{"formula": "BiInS₄Zn", "sg": "Imma", "case": "neutral In-site vacancy, supercell of 28 atoms", "xc": "MS-B86bl", "calculated largest energy gap near the Fermi level [eV]": 1.109, "calculated HOMO-LUMO gap [eV]": 0.000}
{"formula": "Ba₂LaO₆Ru", "sg": "P-1", "xc": "r²SCAN", "remark": "not the ground state", "calculated largest energy gap near the Fermi level [eV]": 0.983, "calculated HOMO-LUMO gap [eV]": 0.983}
{"formula": "Cd₂S₅Te₃Zn₆", "sg": "P3m1", "case": "neutral Cd on the Te site (site 3 of 3), supercell of 48 atoms", "xc": "HSE06", "calculated largest energy gap near the Fermi level [eV]": 0.485, "calculated HOMO-LUMO gap [eV]": 0.485}
{"formula": "O₄SiZr", "sg": "I4₁/amd", "xc": "GW (G0W0@r²SCAN)", "calculated largest energy gap near the Fermi level [eV]": 6.963, "calculated HOMO-LUMO gap [eV]": 6.963, "expt.": "band gap 7.1 eV (estimate from synchrotron-excited luminescence spectra)"}
{"formula": "MgO₈Sn₂Zn₃", "sg": "C2/m", "case": "neutral Sn-site vacancy, supercell of 28 atoms", "xc": "HSE06", "calculated largest energy gap near the Fermi level [eV]": 1.042, "calculated HOMO-LUMO gap [eV]": 0.161, "net spin magnetization integrated over the cell [μB]": 4, "maximum local spin moment [μB]": 0.812}
{"formula": "orthorhombic SSn", "sg": "Pnma", "case": "Co-on-Sn substitution, 1-in-16 replacement", "xc": "r²SCAN", "calculated largest energy gap near the Fermi level [eV]": 0.811, "calculated HOMO-LUMO gap [eV]": 0.811, "expt.": "undoped SSn (orthorhombic (GeS-type, Pnma)): band gap 1.16 eV (single crystal, 20 K, x-polarised optical absorption)"}
{"formula": "YAG (Al₅O₁₂Y₃)", "case": "Hf-on-Y substitution, 1-in-12 replacement", "xc": "DD-RSH-CAM", "calculated largest energy gap near the Fermi level [eV]": 5.591, "calculated HOMO-LUMO gap [eV]": 2.542, "net spin magnetization integrated over the cell [μB]": 1, "maximum local spin moment [μB]": 0.601, "expt.": "undoped Al5O12Y3 (garnet, Ia-3d): optical gap 6.2 eV (approximate, ultraviolet absorption)"}
{"formula": "ZnAl2O4 spinel", "sg": "Fd-3m", "case": "P substituting for O, 1 in 16", "xc": "HSE06", "calculated largest energy gap near the Fermi level [eV]": 2.491, "calculated HOMO-LUMO gap [eV]": 0.000}